r²SCAN+rVV10 gives CdBeTe$_{2}$ (space group Pna2$_{1}$) a m$_{e}$*[010] of 0.19 m_e, a m$_{e}$* along c of 0.78 m_e and an electron effective mass along the a axis of 1.3 m_e. HSE06 gives YCoAs$_{2}$ (space group P4/nmm) a theoretical bandgap of 0.0 eV. r²SCAN predicts that La$_{2}$MgAg$_{4}$Al$_{3}$ (space group P$\bar{4}$m2) has a local magnetic moment on La of 0.04 Bohr magnetons. r²SCAN+rVV10 predicts that C$_{10}$H$_{16}$O$_{4}$S$_{2}$ (space group P$\bar{1}$) has an avg. Bader vol. (C) of 7.7 Å³, an avg. Bader vol. (H) of 5.9 Å³, an avg. Bader vol. (O) of 15.3 Å³ and an avg. Bader vol. (S) of 25.0 Å³. r²SCAN gives GdRu$_{4}$Sn$_{6}$ (space group I$\bar{4}$2m) a shortest Ru–Sn distance of 2.58 angstrom and a shortest Gd–Ru distance of 3.26 angstrom. r²SCAN+rVV10 gives Na$_{3}$BiCl$_{6}$ (space group C2) an electron density-of-states effective mass of 2.2 m_e, a N$_{c}$ at room temperature of 8.1e+19 cm⁻³, an energy separation to the next conduction band of 0.34 eV, a hole effective mass of 4.7 m_e, a valence band DOS mass of 7.4 m_e and a hole effective density of states (Nv) at room temperature of 5.1e+20 cm⁻³. r²SCAN predicts that VRhGe (space group P4/nmm) has a theoretical bandgap of 0.0 eV. r²SCAN gives ScHfZrRh (space group P4mm) an ε$_{2}$ at 0.5 eV excluding the intraband (Drude) term of 69, an ε$_{2}$ at 0.75 eV excluding the intraband (Drude) term of 49, an ε$_{2}$ at 1 eV excluding the intraband (Drude) term of 35, an ε$_{2}$ at 1.25 eV excluding the intraband (Drude) term of 32, an ε$_{2}$ at 1.5 eV excluding the intraband (Drude) term of 27 and an ε$_{2}$ at 2 eV excluding the intraband (Drude) term of 20. r²SCAN gives Cr6RuSi (space group Pm-3) an avg. Bader vol. (Cr) of 11.1 Å³, an avg. Bader vol. (Ru) of 18.2 Å³ and an avg. Bader vol. (Si) of 15.8 Å³. r²SCAN shifted to the HSE06 gap gives CeYO$_{2}$S (space group P3m1) a static index of refraction (electronic only) of 2.13, an optical dielectric constant of 4.53, a real part of the complex refractive index at 589 nm of 2.22, a long-wavelength Δn of 0.023, an optical birefringence at 589 nm of 0.060 and a direct optical absorption onset E$_{onset}$ at 1 μm⁻¹ of 2.70 eV. HSE06 predicts that Ca$_{3}$PbTe$_{4}$ (space group Cmmm) has a theoretical smallest valence-to-conduction band separation at the same k-point of 2.79 eV, a theoretical energy gap including spin-orbit interaction of 2.19 eV and a theoretical minimum direct band gap with spin-orbit coupling of 2.23 eV. r²SCAN shifted to the HSE06 gap predicts that NaMn(SeO$_{4}$)$_{2}$ (space group C2/m) has a refractive index at 589 nm for light polarized at 9° to b of 1.82, a principal refractive index at 589 nm (axis inclined 15° to c) of 1.82 and an index of refraction at 17° to the a-axis for a wavelength of 589 nm of 1.88. r²SCAN gives AgAu$_{2}$Zn$_{6}$ (space group C2/m) a theoretical energy gap including spin-orbit interaction of 0.00 eV. r²SCAN + spin-orbit coupling gives ZrH2S (space group R3m) a valence-band spin-splitting energy of 0.00 meV, an α (VB spin splitting) of 0.18 eV Å and a spin-orbit-induced spin splitting in the conduction band of 29 meV. r²SCAN + spin-orbit coupling predicts that KNaSeO$_{4}$ (space group I$\bar{4}$) has a r2SCAN+SOC band gap of 4.69 eV. r²SCAN + spin-orbit coupling predicts that CuFeCr$_{4}$Se$_{4}$S$_{4}$ (space group F$\bar{4}$3m) has a Cu orbital magnetic moment (spin quantization axis along a) of 0.010 Bohr magnetons, a Fe orbital magnetic moment (spin quantization axis along a) of 0.066 Bohr magnetons, a Cr orbital magnetic moment (spin quantization axis along a) of -0.014 Bohr magnetons and a Se orbital magnetic moment (spin quantization axis along a) of 0.004 Bohr magnetons. r²SCAN gives Bi$_{2}$CuVO$_{7}$ (space group P$\bar{1}$) a formation energy from the elements of -1.5 eV atom⁻¹. r²SCAN predicts that Zr$_{2}$Ni$_{3}$PdIn$_{2}$ (space group P$\bar{4}$m2) has a V/N of 16 Å³ per atom. r²SCAN predicts that Ca$_{4}$SbPO (space group I4mm) has an electron effective mass in the ab plane of 0.23 m_e and a m$_{e}$* along c of 1.1 m_e. r²SCAN+rVV10 predicts that Rb3NaCe2Te6 (space group C2/m) has an energy offset between the first and second valence bands of 0.00 eV. HSE06 predicts that K$_{2}$NpPu$_{2}$S$_{6}$ (space group C2/m) has a theoretical smallest valence-to-conduction band separation at the same k-point of 1.99 eV. r²SCAN gives K$_{2}$Al$_{2}$O(PO$_{4}$)$_{2}$ (space group P$\bar{1}$) an energy above the hull (EAH) of 18 meV/atom, a cohesive energy (E$_{coh}$) of 5.52 eV atom⁻¹ and a ρ of 2.54 g/cm^3. r²SCAN predicts that ScCrFe (space group C2/m) has a Sc 3d projected DOS at the Fermi level (states/eV per Sc atom) of 0.71, a Cr 3d projected DOS at the Fermi level (states/eV per Cr atom) of 0.41 and a Fe 3d projected DOS at the Fermi level (states/eV per Fe atom) of 0.53. r²SCAN gives Ca$_{2}$N (space group Fd$\bar{3}$m) an intraband plasma frequency of 0.42 eV, a Fermi velocity v$_{F}$ (rms) of 1.86 ×10⁵ m/s and a resistivity–mean free path product (ρλ) of 626 ×10⁻¹⁶ Ω m². As measured, Ca2N (R-3m) has a plasma energy of 2.78 eV (Drude-Lorentz fit to reflectivity). r²SCAN gives ordered Ga$_{0.25}$Al$_{0.75}$ (space group Pmmm) an ε$_{2}$ at 0.5 eV excluding the intraband (Drude) term of 152, an ε$_{2}$ at 0.75 eV excluding the intraband (Drude) term of 75, an ε$_{2}$ at 1 eV excluding the intraband (Drude) term of 32, an ε$_{2}$ at 1.25 eV excluding the intraband (Drude) term of 25, an ε$_{2}$ at 1.5 eV excluding the intraband (Drude) term of 45 and an ε$_{2}$ at 2 eV excluding the intraband (Drude) term of 23. r²SCAN gives RbTl(HF$_{2}$)$_{2}$ (space group I422) an avg. Bader vol. (Rb) of 24.8 Å³, an avg. Bader vol. (Tl) of 28.9 Å³, an avg. Bader vol. (H) of 0.9 Å³ and an avg. Bader vol. (F) of 16.7 Å³. r²SCAN predicts that Tm$_{2}$In (space group P6$_{3}$/mmc) has a real part of the dielectric function at 633 nm of -4.0 and an imaginary part of the relative permittivity at 633 nm of 16. r²SCAN + spin-orbit coupling predicts that Rb$_{4}$Mg$_{3}$Br$_{10}$ (space group I4/mmm) has a valence-band spin-splitting energy of 0.00 meV, an α (VB spin splitting) of 0.00 eV Å, a spin-orbit-induced spin splitting in the conduction band of 0.00 meV and a spin-splitting strength α in the conduction band of 0.00 eV Å. HSE06 predicts that PrP$_{3}$O$_{9}$ (space group C222$_{1}$) (remark: 4f levels left out) has a theoretical bandgap of 7.5 eV. r²SCAN gives Sr$_{2}$Ag$_{4}$In$_{3}$Sn (space group P$\bar{4}$m2) a resistivity × MFP, worst axis of 57.9 ×10⁻¹⁶ Ω m². r²SCAN predicts that Y6Pd5Cu (space group Cmmm) has a bulk modulus B$_{0}$ of 92 GPa. r²SCAN predicts that Ba$_{6}$IrPtAu$_{2}$ (space group R3) has a V/N of 41 Å³ per atom.